With vdW-DF3-opt2, we obtain for Eu3S4 (space group I-43d) a magnetization M of 2.71 μB/atom.
With DFT (LDA), we obtain for K3Cr2P3S12 (space group P21/c) (remark: it relaxed far from the starting structure; in its own antiferromagnetic order) a magnetization M of 0.00 μB/atom.
Calculations on D03 Fe3Ga (space group Fm-3m) with DFT (PBEsol) yield a magnetization M of 1.47 μB/atom.
Calculations on pyrochlore KOs2O6 with BLYP yield a magnetization M of 0.00 μB/atom.
With PBE+D3, we obtain for BaNiF4 (space group Cmc21) (remark: in its own antiferromagnetic order) a magnetization M of 0.00 μB/atom.
With vdW-DF-cx, we obtain for LuCoC2 (space group Amm2) a magnetization M of 0.00 μB/atom.
With AM05, we obtain for CrF3 (space group R-3c) (remark: in its own antiferromagnetic order) a magnetization M of 0.00 μB/atom.
Calculations on pyrite-type NiS2 (space group Pa-3) with rev-vdW-DF2 (remark: in its own antiferromagnetic order) yield a magnetization M of 0.00 μB/atom.
Calculations on Eu2ZnGe2OS6 (space group P-421m) with vdW-DF-cx (remark: in its own antiferromagnetic order) yield a magnetization M of 0.00 μB/atom.
With DFT (PBEsol), we obtain for Cu2MnIn (space group Fm-3m) a magnetization M of 0.92 μB/atom. In experiments on it, the saturation moment per atom is 1 μB (moment per Mn).
With r²SCAN+D4, we obtain for Cr7C3 (space group Pnma) (remark: in its own antiferromagnetic order) a magnetization M of 0.00 μB/atom.
With HSE06+D3, we obtain for B2 CoAl (space group Pm-3m) (remark: in its own antiferromagnetic order) a magnetization M of 0.00 μB/atom.
Calculations on spinel LiTi2O4 (space group Fd-3m) with r²SCAN+rVV10 yield a magnetization M of 0.08 μB/atom.
With r²SCANh, we obtain for fayalite (Fe2SiO4) (remark: in its own antiferromagnetic order) a magnetization M of 0.00 μB/atom.
With DFT (PBEsol), we obtain for C14 ScFe2 a magnetization M of 0.79 μB/atom. Experiment gives ScFe2 (P63/mmc) a net moment of 0.967 μB/atom (at 4.2 K, by magnetometry).
With vdW-DF2, we obtain for EuCd2P2 (space group P-3m1) a magnetization M of 1.39 μB/atom. When EuCd2P2 (P-3m1) is measured, the saturation moment per atom is 1.38 μB (trigonal CaAl2Si2-type, 1.8 K, magnetometry).
Calculations on LaCoGe3 (space group I4mm) with r²SCAN+D3 yield a magnetization M of 0.00 μB/atom.
With optB88-vdW, we obtain for CuCd(SeO3)2 (space group P21/c) (remark: in its own antiferromagnetic order) a magnetization M of 0.00 μB/atom.
With HSE06+D3, we obtain for Heusler Co2MnSi (space group Fm-3m) a magnetization M of 1.25 μB/atom. Experiment gives it a saturation moment per atom of 1.242 μB (L2_1 Heusler, 5 K, SQUID magnetometry).
With DFT (LDA), we obtain for CdI2-type TiCl2 a magnetization M of 0.00 μB/atom.
With HSEsol, we obtain for CsCeCdSe3 (space group Cmcm) (remark: in its own antiferromagnetic order) a magnetization M of 0.00 μB/atom.
With r²SCAN+D3, we obtain for EuBiW2O9 (space group Pnma) a magnetization M of 0.46 μB/atom.
With r²SCAN0, we obtain for gadolinium orthoferrite (GdFeO3) (remark: in its own antiferromagnetic order) a magnetization M of 0.00 μB/atom. In experiments on it, the saturation moment per atom is 0.0098 μB (orthoferrite, in a saturating field, weak ferromagnetic moment of canted antiferromagnet).
With B3LYP, we obtain for Cs2AgF4 (space group Cmce) a magnetization M of 0.14 μB/atom. Measurements on it find a saturation moment per atom of 0.1143 μB (K2NiF4-type layered perovskite, powder, 5 K, field-magnetization scan).